Computed values

A15 Ta₃Sn, -0.5% uniaxial strain along [111] by PET-OMAD-S (machine-learned potential) → average volume per atom 18.1 Å3/atom; vs lab value: unstrained Ta3Sn (Pm-3n): volume 18.36 Å³/atom (diffraction)
Ba2PdAuP2 (P-6m2), at 6 GPa by r2SCAN → average volume per atom 23.3 Å3/atom
Hg₄ZnSe₂Te₃ (Imm2) by Stillinger-Weber (force field) → average volume per atom 30.2 Å3/atom
SnSi5 (I-4m2) by GFN1-xTB (tight binding) → average volume per atom 23.4 Å3/atom
CsAuO₂ (C2/m) by optB86b-vdW → average volume per atom 20.3 Å3/atom
HfPtSi (F4̄3m), -1% uniaxial strain along [001] by SCAN → average volume per atom 18.1 Å3/atom; vs lab value: unstrained HfPtSi (Pnma): volume 15.91 Å³/atom (diffraction)
SrFeIrSe₆ (P312) by PBEsol → average volume per atom 22.3 Å3/atom
SnC (P3m1), +1.6% biaxial strain in the (0001) plane by PBEsol → average volume per atom 16.3 Å3/atom
La₂CN₂O₂ (P3̄m1) by PBEsol → average volume per atom 16.2 Å3/atom
Rh₃Zn (P4/mmm) by r2SCAN → average volume per atom 13.6 Å3/atom
YAuSi (P63mc) by HSE06 → average volume per atom 20.3 Å3/atom; vs lab value: volume 20.03 Å³/atom (diffraction)
HfZr₂MoN₄ (P6̄m2) by vdW-DF3-opt2 → average volume per atom 11.3 Å3/atom